DFT results

| Crystal | Space group | Case | Theory | Calculated smallest direct gap [eV] | lab value |
|---|---|---|---|---|---|
| Cd5Pb3Te8 | Cm | - | HSE06@PBE | 1.681 | - |
| stishovite (SiO$_{2}$) | P4$_{2}$/mnm, no. 136 | - | DFT (LDA) | 5.580 | optical gap 8.75 eV (single crystal, 290 K, optical absorption threshold) |
| CaSrO4 | I422 | - | HSE06@PBE | 5.202 | - |
| LiGaO$_{2}$ | P4mm, no. 99 | - | LAK | 1.233 | LiGaO2 (Pna21): optical gap 5.6 eV (at an unstated temperature, on a sample made by ion exchange) |
| ZnSnO$_{3}$ | C2/m, no. 12 | - | HSE06@PBE | 2.368 | ZnSnO3 (R-3): optical gap 3.7 eV (at an unstated temperature, by optical absorption) |
| Mg$_{4}$GeSiO$_{8}$ | P3m1, no. 156 | (0001)-plane biaxial strain: +3% | DFT (LDA) | 3.752 | - |
| antifluorite potassium chloroplatinate | - | - | AM05 | 1.743 | - |
| alpha-GeSe | Pnma, no. 62 | uniaxial strain ∥ [001]: -1.5% | GW (G0W0 from PBEsol) | 1.057 | unstrained GeSe (Pnma): smallest direct gap 1.15 eV (single crystal, room-temperature absorption) |
| Sr2HfZrO6 | P4/mbm | -2.4% biaxial strain in the (001) plane | AM05 | 3.753 | - |
| Hg$_{2}$Al$_{3}$InSe$_{8}$ | C2, no. 5 | - | DFT-PBEsol | 1.234 | - |
| NaBiTi$_{2}$O$_{6}$ | P4mm, no. 99 | - | DFT (LDA) | 2.397 | Bi0.5Na0.5TiO3 (rhombohedral perovskite, R3c): band gap 3.3 eV |
| InGa$_{5}$N$_{6}$ | P3m1, no. 156 | - | DFT-HSE06 | 2.136 | - |
| ordered Sn$_{0.0625}$Ge$_{0.0625}$Si$_{0.875}$ | P-42m, no. 111 | - | HSE06@PBE | 0.870 | - |
| ordered Sn$_{0.5}$Ge$_{0.5}$ | P6$_{3}$mc, no. 186 | - | LAK | 0.280 | - |
| zinc-blende ZnSe | F-43m, no. 216 | - | AM05+SOC | 1.151 | band gap 2.58 eV (298 K, direct) |
| ScInAlN$_{3}$ | P3m1, no. 156 | +5.4% shear, axes [1-100] and [0001] | DFT (LDA) | 1.323 | - |
| La4Y2O9 | R3 | +1% biaxial strain in the (0001) plane, other dimensions held | B3LYP+D3(BJ)-ATM | 5.955 | - |
| ordered Sc$_{0.5}$Al$_{0.5}$N | P3m1, no. 156 | at 15 gigapascals | GW (G0W0 from PBEsol) | 3.310 | - |
| MgCdSn$_{2}$O$_{6}$ | R3, no. 146 | - | DFT-PBE | 1.916 | - |
| ScIn$_{2}$AlO$_{6}$ | R3, no. 146 | at the lattice parameters of ScGa$_{2}$AlO$_{6}$ | DFT-PBE | 3.669 | - |
| ordered Na$_{0.25}$Li$_{0.75}$H | Pmmm, no. 47 | (100)-plane biaxial strain: +0.75% | HSE06@PBE | 4.512 | - |
| Ag$_{2}$GeO$_{2}$ | C2/c, no. 15 | uniaxial strain ∥ [001]: +1% | DFT-PBEsol | 1.448 | - |
| TiSiO4 | Cmmm | - | DFT-HSE06 | 2.683 | - |
| ordered Ge$_{0.25}$Si$_{0.75}$ | P-6m2, no. 187 | - | GW (G0W0 from PBE) | 1.301 | - |
| MgZnW$_{2}$O$_{8}$ | P2, no. 3 | - | GW (G0W0 from PBEsol) | 4.715 | - |
| ZnCl$_{2}$ | - | 2D sheet | HSEsol | 6.194 | - |
| half-Heusler ScPdSb | F-43m | +2.25% biaxial strain in the (110) plane, other dimensions held | DFT-PBE | 0.878 | - |
| pyrochlore Lu$_{2}$Ti$_{2}$O$_{7}$ | Fd-3m, no. 227 | at 2 gigapascals | DFT-PBEsol | 2.604 | - |
| Tl$_{2}$AuCuO$_{2}$ | C2/m, no. 12 | - | DFT-r2SCAN | 1.385 | - |
| vysotskite (PdS) | P42/m | - | HSE03 | 0.855 | band gap 1.6 eV (approximate, n-type) |
| Ge2CO6 | C222 | - | PBE0@PBE | 6.271 | - |
| Na$_{4}$TiP$_{2}$O$_{9}$ | Cmme, no. 67 | uniaxial strain ∥ [001]: +1% | HSEsol | 4.550 | - |